Calculated properties

rock-salt lanthanum monotelluride by DFT (PBEsol) → volume 32.6 Å³/atom; vs measured: volume = 32.91 Å³/atom (diffraction)
rock-salt magnesium selenide, (111)-plane biaxial strain: +2.4%, cell clamped out of plane by DFT (PBEsol) → mean electronic relative permittivity 6.701, long-wavelength refractive index (mean over directions) 2.589, birefringence (extraordinary less ordinary index) -0.004; vs measured: unstrained MgSe (rock salt, Fm-3m): refractive index = 2.44 (at 589 nm); unstrained MgSe (rock-salt, Fm-3m): electronic permittivity = 5.95